{"compound": "Ti4Zn", "space_group": "#139", "system": "(100) in-plane biaxial strain of +2.4%", "method": "MACE-MPA-0 (machine-learned potential)", "mean atomic volume [Å³/atom]": 17.1}
{"compound": "NbWSi", "space_group": "#69", "method": "r²SCAN", "mean atomic volume [Å³/atom]": 15.3}
{"compound": "Hg3Ga3S3Te2Se", "space_group": "P31m", "method": "r2SCAN+D3(BJ)", "mean atomic volume [Å³/atom]": 25.1}
{"compound": "CsNaMoCl6", "space_group": "#149", "method": "PBEsol", "mean atomic volume [Å³/atom]": 33.2}
{"compound": "BaCaGa", "space_group": "#107", "method": "r²SCAN", "mean atomic volume [Å³/atom]": 36.1}
{"compound": "Pb2CdS3", "space_group": "#71", "method": "AM05", "mean atomic volume [Å³/atom]": 23.8}
{"compound": "Na2HgSiS4", "space_group": "I-42m", "method": "LDA", "mean atomic volume [Å³/atom]": 23.1}
{"compound": "Hf2Zn3Ga", "space_group": "Pmm2", "method": "PBEsol", "mean atomic volume [Å³/atom]": 16.2}
{"compound": "Pt4GaSi", "space_group": "#123", "method": "MS-PBEl", "mean atomic volume [Å³/atom]": 15.6}
{"compound": "CsKAgSb", "space_group": "#11", "system": "(001) in-plane biaxial strain of -1.2%", "method": "r2SCAN+D3(BJ)+SOC", "mean atomic volume [Å³/atom]": 36.5}
{"compound": "Na2TlGaSe6", "space_group": "Cm", "method": "HISS", "mean atomic volume [Å³/atom]": 27.4}
{"compound": "In2AlN3", "space_group": "P3m1", "system": "-2% biaxial strain in the (0001) plane", "method": "r²SCAN", "mean atomic volume [Å³/atom]": 13.4}
{"compound": "VRhZn", "space_group": "P4/nmm", "method": "PBEsol", "mean atomic volume [Å³/atom]": 13.2}
{"compound": "CuTaO3", "space_group": "#12", "method": "MACE-MPA-0 (machine-learned potential)", "mean atomic volume [Å³/atom]": 14.6}
{"compound": "β-NiMn", "method": "r2SCAN-L", "mean atomic volume [Å³/atom]": 12.4, "measured": "volume 13.23 Å³/atom (diffraction)"}
{"compound": "Cu2Ga2Se3S", "space_group": "#5", "method": "HISS", "mean atomic volume [Å³/atom]": 21.0}
{"compound": "CaNi3Al2", "space_group": "#191", "method": "LDA", "mean atomic volume [Å³/atom]": 14.2}
{"compound": "In4GaN5", "space_group": "#82", "method": "r²SCAN", "mean atomic volume [Å³/atom]": 14.7}
{"compound": "BiSeBr", "space_group": "P63mc", "system": "+2.25% biaxial strain in the (0001) plane", "method": "vdW-DF3-opt1", "mean atomic volume [Å³/atom]": 31.6}
{"compound": "MgCd2SeSTe", "space_group": "Cm", "system": "+1% biaxial strain in the (001) plane", "method": "r²SCAN", "mean atomic volume [Å³/atom]": 29.0}
{"compound": "NaH2I", "space_group": "#11", "method": "PBEsol+D3", "mean atomic volume [Å³/atom]": 21.7}
{"compound": "SrSnBr4", "space_group": "P2/m", "method": "rVV10", "mean atomic volume [Å³/atom]": 35.3}
{"compound": "Pd3In2", "space_group": "#139", "method": "HSE06", "mean atomic volume [Å³/atom]": 17.0}
{"compound": "FeCo2AlC", "space_group": "#123", "system": "(100) in-plane biaxial strain of -1%", "method": "r²SCAN", "mean atomic volume [Å³/atom]": 10.4}
{"compound": "SrMgSe2", "space_group": "#166", "system": "(0001) in-plane biaxial strain of +0.5%", "method": "PET-OMat-S (machine-learned potential)", "mean atomic volume [Å³/atom]": 26.0}
{"compound": "RhIr3", "space_group": "#65", "method": "PBEsol", "mean atomic volume [Å³/atom]": 13.9}
{"compound": "PbGe2Si3N8", "space_group": "R-3m", "method": "vdW-DF3-opt1", "mean atomic volume [Å³/atom]": 10.0}
{"compound": "In3GaP3As", "space_group": "Pm", "system": "-0.75% biaxial strain in the (001) plane", "method": "PBEsol", "mean atomic volume [Å³/atom]": 24.4}
{"compound": "Zr4V3CrGe4", "space_group": "#12", "system": "under 5 GPa", "method": "r2SCAN+rVV10", "mean atomic volume [Å³/atom]": 16.1}
{"compound": "Co2PdPt5", "space_group": "#139", "method": "MACE-MPA-0 (machine-learned potential)", "mean atomic volume [Å³/atom]": 14.6}
{"compound": "zinc silicon arsenide (ZnSiAs2)", "space_group": "#160", "method": "optB88-vdW", "mean atomic volume [Å³/atom]": 22.9}
{"compound": "cesium iodide (CsI)", "space_group": "#194", "method": "LDA", "mean atomic volume [Å³/atom]": 51.5, "measured": "CsI (Pm-3m): volume 47.62 Å³/atom (diffraction)"}